First-principles data

When GaAlTeS in P3m1 (under biaxial strain of -2.4% in the (0001) plane) is calculated with PBEsol on HSE06 bands + SOC, the 300 K electron mobility averaged over x, y and z is 57.89 cm² V⁻¹ s⁻¹, the directionally averaged electron mobility in the plane of the applied strain at T = 300 K is 51.50 cm² V⁻¹ s⁻¹ and the electron mobility perpendicular to the strained plane at 300 K is 70.67 cm² V⁻¹ s⁻¹.

We ran PBEsol on HSE06 bands + SOC on HfSnO4 in Cmmm (under biaxial strain of -2.25% in the (100) plane) and found that its 300 K electron mobility averaged over x, y and z is 159.7 cm² V⁻¹ s⁻¹, its directionally averaged electron mobility in the plane of the applied strain at T = 300 K is 161.4 cm² V⁻¹ s⁻¹ and its electron mobility perpendicular to the strained plane at 300 K is 156.2 cm² V⁻¹ s⁻¹.

We ran PBEsol on HSE06 bands + SOC on AlBNP in P3m1 and found that its 300 K electron mobility averaged over x, y and z is 369.9 cm² V⁻¹ s⁻¹, its electron mobility in the ab plane at 300 K is 307.1 cm² V⁻¹ s⁻¹, its c-axis component of the electron mobility tensor at 300 K is 495.8 cm² V⁻¹ s⁻¹, its directionally averaged electron mobility in the plane of the applied strain at T = 300 K is 307.1 cm² V⁻¹ s⁻¹, its electron mobility perpendicular to the strained plane at 300 K is 495.8 cm² V⁻¹ s⁻¹ and its Tr(μh)/3 at T = 300 K is 192.7 cm² V⁻¹ s⁻¹.

We ran PBEsol on HSE06 bands + SOC on Ga2BAs3 in I-4m2 (+3% biaxial strain in the (001) plane) and found that its 300 K electron mobility averaged over x, y and z is 909.9 cm² V⁻¹ s⁻¹, its directionally averaged electron mobility in the plane of the applied strain at T = 300 K is 1028 cm² V⁻¹ s⁻¹, its electron mobility perpendicular to the strained plane at 300 K is 673.3 cm² V⁻¹ s⁻¹, its Tr(μh)/3 at T = 300 K is 456.9 cm² V⁻¹ s⁻¹, its mean in-plane hole mobility at 300 K (plane of strain) is 446.1 cm² V⁻¹ s⁻¹ and its hole mobility μ⊥ at 300 K (perpendicular to the strain plane) is 478.6 cm² V⁻¹ s⁻¹.

When CsLiMgS2 in I-4m2 is calculated with PBEsol on HSE06 bands + SOC (remark: doubtful: the result may have an error that comes from the set-up or the analysis), the 300 K electron mobility averaged over x, y and z is 51.65 cm² V⁻¹ s⁻¹, the electron mobility in the ab plane at 300 K is 54.67 cm² V⁻¹ s⁻¹ and the c-axis component of the electron mobility tensor at 300 K is 45.62 cm² V⁻¹ s⁻¹.

When AlBAs2 in P-4m2 (-0.8% uniaxial strain along [001]) is calculated with PBEsol on HSE06 bands + SOC, the 300 K electron mobility averaged over x, y and z is 293.4 cm² V⁻¹ s⁻¹, the electron mobility parallel to the applied stress at 300 K is 138.4 cm² V⁻¹ s⁻¹, the average μe perpendicular to the stress direction at T = 300 K is 370.9 cm² V⁻¹ s⁻¹, the Tr(μh)/3 at T = 300 K is 919.6 cm² V⁻¹ s⁻¹ and the average μh normal to the stress axis at 300 K is 972.1 cm² V⁻¹ s⁻¹.

When ScIn2YN4 in R3m is calculated with PBEsol on HSE06 bands + SOC, the 300 K electron mobility averaged over x, y and z is 197.4 cm² V⁻¹ s⁻¹, the electron mobility in the ab plane at 300 K is 210.9 cm² V⁻¹ s⁻¹, the c-axis component of the electron mobility tensor at 300 K is 170.3 cm² V⁻¹ s⁻¹, the Tr(μh)/3 at T = 300 K is 109.0 cm² V⁻¹ s⁻¹, the basal-plane μp at 300 K is 133.3 cm² V⁻¹ s⁻¹ and the hole mobility parallel to c at T = 300 K is 60.36 cm² V⁻¹ s⁻¹.

When gamma-InSe is calculated with PBEsol on HSE06 bands + SOC, the 300 K electron mobility averaged over x, y and z is 1034 cm² V⁻¹ s⁻¹, the electron mobility in the ab plane at 300 K is 865.4 cm² V⁻¹ s⁻¹, the c-axis component of the electron mobility tensor at 300 K is 1371 cm² V⁻¹ s⁻¹, the Tr(μh)/3 at T = 300 K is 126.1 cm² V⁻¹ s⁻¹, the basal-plane μp at 300 K is 40.73 cm² V⁻¹ s⁻¹ and the hole mobility parallel to c at T = 300 K is 296.8 cm² V⁻¹ s⁻¹. As measured, it has an electron mobility of 1390 cm²/(V s) (3.2e+14 carriers per cm³, in the basal plane, 295 K, Hall mobility, Hall effect). As measured, InSe (phase not stated) has a hole mobility of 5 cm²/(V s).

We ran PBEsol on HSE06 bands + SOC on ScGaAlN3 in Imm2 (under biaxial strain of -2% in the (001) plane) and found that its 300 K electron mobility averaged over x, y and z is 204.0 cm² V⁻¹ s⁻¹, its directionally averaged electron mobility in the plane of the applied strain at T = 300 K is 143.4 cm² V⁻¹ s⁻¹, its electron mobility perpendicular to the strained plane at 300 K is 325.1 cm² V⁻¹ s⁻¹, its Tr(μh)/3 at T = 300 K is 132.3 cm² V⁻¹ s⁻¹, its mean in-plane hole mobility at 300 K (plane of strain) is 152.5 cm² V⁻¹ s⁻¹ and its hole mobility μ⊥ at 300 K (perpendicular to the strain plane) is 91.92 cm² V⁻¹ s⁻¹.

We ran PBEsol on HSE06 bands + SOC on Ga2AlN3 in I-4m2 (under biaxial strain of -2.25% in the (110) plane) and found that its 300 K electron mobility averaged over x, y and z is 1250 cm² V⁻¹ s⁻¹, its directionally averaged electron mobility in the plane of the applied strain at T = 300 K is 1251 cm² V⁻¹ s⁻¹, its electron mobility perpendicular to the strained plane at 300 K is 1248 cm² V⁻¹ s⁻¹, its Tr(μh)/3 at T = 300 K is 110.8 cm² V⁻¹ s⁻¹, its mean in-plane hole mobility at 300 K (plane of strain) is 121.1 cm² V⁻¹ s⁻¹ and its hole mobility μ⊥ at 300 K (perpendicular to the strain plane) is 90.18 cm² V⁻¹ s⁻¹.

We ran PBEsol on HSE06 bands + SOC on Sc2InGaN4 in Amm2 (-3.6% axial strain in the [100] direction) and found that its 300 K electron mobility averaged over x, y and z is 638.6 cm² V⁻¹ s⁻¹, its electron mobility parallel to the applied stress at 300 K is 558.8 cm² V⁻¹ s⁻¹, its average μe perpendicular to the stress direction at T = 300 K is 678.5 cm² V⁻¹ s⁻¹, its Tr(μh)/3 at T = 300 K is 60.00 cm² V⁻¹ s⁻¹, its 300 K mobility of holes in the loading direction is 93.68 cm² V⁻¹ s⁻¹ and its average μh normal to the stress axis at 300 K is 43.16 cm² V⁻¹ s⁻¹.

When Al3NAs2 in I-4m2 (+1.5% axial strain in the [110] direction) is calculated with PBEsol on HSE06 bands + SOC, the 300 K electron mobility averaged over x, y and z is 1350 cm² V⁻¹ s⁻¹, the electron mobility parallel to the applied stress at 300 K is 1093 cm² V⁻¹ s⁻¹, the average μe perpendicular to the stress direction at T = 300 K is 1479 cm² V⁻¹ s⁻¹, the Tr(μh)/3 at T = 300 K is 251.5 cm² V⁻¹ s⁻¹, the 300 K mobility of holes in the loading direction is 275.5 cm² V⁻¹ s⁻¹ and the average μh normal to the stress axis at 300 K is 239.6 cm² V⁻¹ s⁻¹.

When SiC in P-6m2 is calculated with PBEsol on HSE06 bands + SOC, the 300 K electron mobility averaged over x, y and z is 221.4 cm² V⁻¹ s⁻¹, the electron mobility in the ab plane at 300 K is 290.0 cm² V⁻¹ s⁻¹, the c-axis component of the electron mobility tensor at 300 K is 84.25 cm² V⁻¹ s⁻¹, the Tr(μh)/3 at T = 300 K is 58.17 cm² V⁻¹ s⁻¹, the basal-plane μp at 300 K is 74.34 cm² V⁻¹ s⁻¹ and the hole mobility parallel to c at T = 300 K is 25.83 cm² V⁻¹ s⁻¹. When SiC (4H, P63mc) is measured, the electron mobility is 1020 cm²/(V s), the electron mobility is 1000 cm²/(V s) (along c, 298 K, light doping, 1e14 cm-3), the hole mobility is 115 cm²/(V s) (298 K), the hole mobility is 120 cm²/(V s) (in the basal plane, 298 K) and the hole mobility is 120 cm²/(V s) (along c, 298 K). When SiC (6H, P63mc) is measured, the electron mobility is 400 cm²/(V s) (in the basal plane).

When GeS2 in P42/nmc is calculated with PBEsol on HSE06 bands + SOC, the 300 K electron mobility averaged over x, y and z is 295.4 cm² V⁻¹ s⁻¹, the electron mobility in the ab plane at 300 K is 287.2 cm² V⁻¹ s⁻¹, the c-axis component of the electron mobility tensor at 300 K is 311.9 cm² V⁻¹ s⁻¹, the Tr(μh)/3 at T = 300 K is 10.29 cm² V⁻¹ s⁻¹, the basal-plane μp at 300 K is 15.38 cm² V⁻¹ s⁻¹ and the hole mobility parallel to c at T = 300 K is 0.105 cm² V⁻¹ s⁻¹.

We ran PBEsol on HSE06 bands + SOC on SiP in P-3m1 and found that its 300 K electron mobility averaged over x, y and z is 195.5 cm² V⁻¹ s⁻¹, its electron mobility in the ab plane at 300 K is 175.7 cm² V⁻¹ s⁻¹, its c-axis component of the electron mobility tensor at 300 K is 234.9 cm² V⁻¹ s⁻¹, its directionally averaged electron mobility in the plane of the applied strain at T = 300 K is 175.7 cm² V⁻¹ s⁻¹, its electron mobility perpendicular to the strained plane at 300 K is 234.9 cm² V⁻¹ s⁻¹ and its Tr(μh)/3 at T = 300 K is 253.9 cm² V⁻¹ s⁻¹.

We ran PBEsol on HSE06 bands + SOC on MgCdZnS3 in P3m1 and found that its 300 K electron mobility averaged over x, y and z is 300.2 cm² V⁻¹ s⁻¹, its electron mobility in the ab plane at 300 K is 302.6 cm² V⁻¹ s⁻¹, its c-axis component of the electron mobility tensor at 300 K is 295.4 cm² V⁻¹ s⁻¹, its directionally averaged electron mobility in the plane of the applied strain at T = 300 K is 302.6 cm² V⁻¹ s⁻¹, its electron mobility perpendicular to the strained plane at 300 K is 295.4 cm² V⁻¹ s⁻¹ and its Tr(μh)/3 at T = 300 K is 15.60 cm² V⁻¹ s⁻¹.